Li₂Sn₂C₃ (R3m, No. 160), under biaxial strain of +0.8% in the (0001) plane; DFT-PBE; density of states within about 0.2 eV of the Fermi energy 0.358 states/eV per atom; E_strained − E_unstrained 1.226 meV atom⁻¹; ⟨σ∥⟩ (tension positive) 1.486 GPa
InGaAsSb (R3m), -4.5% biaxial strain in the (0001) plane, other dimensions held; PET-MAD-S 1.6 (machine-learned potential); E_strained − E_unstrained 44.60 meV atom⁻¹; ⟨σ∥⟩ (tension positive) -6.081 GPa
PbSnNb₂O₆ (P4/mmm, No. 123), (100) in-plane biaxial strain of +2.4%, no out-of-plane cell relaxation; DFT-PBEsol; density of states within about 0.2 eV of the Fermi energy 0.435 states/eV per atom; ⟨σ∥⟩ (tension positive) 9.745 GPa
ZrSn₃Se₈ (P3̄m1, No. 164), -1.5% uniaxial strain parallel to [11̄00]; r²SCAN0; computed bandgap energy 1.35 eV
Ba₂FeNbO₆ (I4/mmm, No. 139); DFT-PBEsol; mass density 6.533 g/cc; mean NN distance 2.173 Å
W2MoVS8 (Pmm2), -1.5% biaxial strain in the (010) plane; DFT (LDA); volume 16.2 Å³ per atom
TiO2 (Fm-3m), on the lattice of ZrO2; MS2; effective mass of electrons 1.11 m₀; vs lab value: unstrained TiO2 (anatase, I41/amd): electron mass 1 m_e (smallest effective mass, slightly oxygen-deficient)
NbWTaSi₆ (I4mm, No. 107); PET-OMat-S (machine-learned potential); elastic tensor component C44 163.3 GPa; isotropic Poisson ratio (VRH) 0.211; speed of sound (longitudinal, polycrystalline) 6.682 km s⁻¹; transverse wave speed cT in a polycrystalline solid 4.045 km s⁻¹; Debye temperature from elastic constants 547.0 K
Co9PtNi2 (P4/mmm); EAM (force field); lowest zone-centre optic mode frequency (negative when imaginary) 84.70 cm-1
Sn2GeSi (R3m), at 1.5 GPa; GFN1-xTB (tight binding) (remark: without LO-TO splitting); highest-frequency Γ mode without LO–TO splitting 400 cm-1
Na₃Ni₃CrO₈ (R3̄m, No. 166); PBE+U; largest local magnetic moment (spin contribution) 2.120 μ_B
BaSrZrGeO₆ (F4̄3m, No. 216), lattice parameters set to BaSrZrSnO₆ values; DFT-PBEsol; computed Eg^dir 3.124 eV
MgSn₂CdS₄ (Cmmm, No. 65), external pressure of 8 GPa; PBE+D3(BJ); density of states within about 0.2 eV of the Fermi energy 0.161 states/eV per atom
TiSiO₄ (Cmmm, No. 65); DFT (LDA); volume 8.9 Å³ per atom
GeSi₅N₈ (I4̄, No. 82); B3LYP; computed bandgap energy 5.72 eV
HMnO₂ (P2₁/c, No. 14), +3% uniaxial strain parallel to [100]; PET-OMat-S (machine-learned potential); volume 9.1 Å³ per atom; vs lab value: unstrained HMnO2 (Pnma): volume 8.72 Å³/atom (diffraction)
C15 CaPt2 (Fd-3m); revTPSS; volume 18.4 Å³ per atom
In₃GaSe₃S (P3m1, No. 156), under biaxial strain of -3% in the (0001) plane; PBE+D3(BJ) (remark: without LO-TO splitting); highest-frequency Γ mode without LO–TO splitting 294 cm-1
ZrNb (P2₁/m, No. 11); DFT-PBEsol; Zr-site bond length averaged over the 14 nearest neighbours 3.158 Å
LuMn2Sb2 (P-3m1); DFT-PBEsol; density of states within about 0.2 eV of the Fermi energy 0.679 states/eV per atom; largest local magnetic moment (spin contribution) 3.401 μ_B
RbCuTe (P4/nmm, No. 129); DFT-PBE (remark: without LO-TO splitting); highest-frequency Γ mode without LO–TO splitting 114 cm-1
α′-Ag3In (Pm-3m); PBE+D3(BJ); volume 18.0 Å³ per atom; vs lab value: volume 17.79 Å³/atom (diffraction)
AuBiH4 (Cmmm); PBE+D3(BJ); computed bandgap energy 0.00 eV
CaBe₃O₈ (R3̄, No. 148); DFT (LDA); heat of formation -1.83 eV/atom